DFT results

hafnium lead oxide HfPbO4 (Cmmm, orthorhombic) by DFT-PBE (remark: doubtful) => mean electronic dielectric constant ε_∞ 6.004, n_avg (long-wavelength limit, mean over directions) 2.450
lithium cobalt arsenide Li6CoAs2 (P-62m, hexagonal) by PET-OMat-S (machine-learned potential) => incompressibility 40 GPa
SnSiGe2O8 (P-1, triclinic) by GW (G₀W₀@PBE) => calculated lowest direct band-gap energy E_dir 3.951 eV
titanium orthosilicate (Cmmm, orthorhombic) by MACE-MPA-0 (machine-learned potential) => lowest ω_opt(Γ) (< 0 if imaginary) 174.6 cm⁻¹
CoAl3 (Pm-3m), +1.5% uniaxial strain along [111] by CHGNet 0.3.0 (machine-learned potential) => lowest ω_opt(Γ) (< 0 if imaginary) -81.79 cm⁻¹
lead zirconium sulfide Pb3Zr2S7 (I4/mmm, tetragonal) by DFT-PBEsol => V/N 24.5 A^3/atom
magnesium silicon nitride (R3m, rhombohedral) by DFT-PBE => static dielectric constant ε_0 9.6 [expt.: MgSiN2 (Pna21): static permittivity = 9.5 (powder)]
intermetallic ThGa2 (P6/mmm, hexagonal), -0.75% biaxial strain in the (0001) plane by DFT (r2SCAN) => lowest ω_opt(Γ) (< 0 if imaginary) 29.24 cm⁻¹
indium gallium aluminum antimonide In2GaAlSb4 (R3m, rhombohedral) by DFT-PBE => isotropic shear modulus μ (Hill approximation) 22.68 GPa, polycrystalline Young's modulus (Hill) 57.46 GPa, C11 74.17 GPa, C12 26.51 GPa, C13 21.58 GPa, C33 81.71 GPa
platinum ruthenium nickel silicide PtRuNi2Si4 (Pm, monoclinic), +0.8% biaxial strain in the (001) plane by DFT (r2SCAN) => density of states within about 0.2 eV of the Fermi energy 0.283 states/eV per atom, strain energy per atom 1.598 meV/atom, average in-plane stress (tensile positive) 2.436 GPa
antifluorite Li2S (Fm-3m), -2% biaxial strain in the (001) plane by AM05 => strain energy per atom 3.729 meV/atom, average in-plane stress (tensile positive) -1.980 GPa
In2CTe (R3m, rhombohedral), +2% biaxial strain in the (0001) plane by MACE-MPA-0 (machine-learned potential) (remark: without LO-TO splitting) => highest Γ-point phonon frequency 452 cm⁻¹
MoO3-II (P21/m), +1.6% uniaxial strain along [010] by optB88-vdW => calculated lowest direct band-gap energy E_dir 2.586 eV [expt.: MoO3 (orthorhombic alpha-MoO3, Pnma): smallest direct gap = 3.2 eV (nanostructure, diffuse reflectance spectroscopy)]
lead ruthenium oxide PbRuO3 (Pm-3m, cubic), at 2.5 GPa by DFT-PBE => V/N 12.5 A^3/atom
copper silver oxide CuAg7O4 (R-3m, rhombohedral) by DFT-PBE => V/N 17.8 A^3/atom
scandium aluminum nitride ScAlN2 (P3m1, trigonal) by DFT-PBE => C33 196.5 GPa, C44 67.29 GPa, Poisson's ratio (Hill) 0.318, polycrystalline longitudinal sound velocity 8.599 km s⁻¹, aggregate shear-wave velocity V_S 4.442 km s⁻¹, Debye temperature from elastic constants 636.5 K